Simulation summary

According to HSE06, the Ir6CoGa5 (001) surface (#71) (thickness t = 12.7 Å) has a theoretical band gap of 0.00 eV.
According to HSE06, the (110) surface of Zr4VCN4 (I4mm) (6.8 Å film) has a theoretical band gap of 0.00 eV.
At the HSE12 level, a slab cut parallel to the (100) plane of ScPd5Ag2 (film thickness ca. 8 Å, Miller indices {110} in the underlying tetragonal lattice, Zn substitution at the outermost Ag positions) shows a theoretical band gap of 0.00 eV.
According to HSE06, the CrB-type MnB (100) surface (thickness t = 5.8 Å) has a theoretical band gap of 0.00 eV. As measured, bulk MnB (Pnma) has a band gap of 0 eV (a metal, no gap).
At the LDA level, the CaAlSi (100) surface (#109) (thickness t = 12.6 Å) shows a theoretical band gap of 0.00 eV. In experiments on bulk CaAlSi (P-6m2), the band gap is 0 eV (a metal, no gap).
At the HSE06 level, the Ti4VPd3 (110) surface (#123) (thickness t = 8.1 Å) shows a theoretical band gap of 0.00 eV.
According to HSE06, the (10-10) surface of Hf3Cu4Si2 (P-62m) (16.2 Å film) has a theoretical band gap of 0.00 eV.
At the SOGGA level, NaAuCo2O4 (#12) (remark: doubtful) shows a theoretical band gap of 0.15 eV.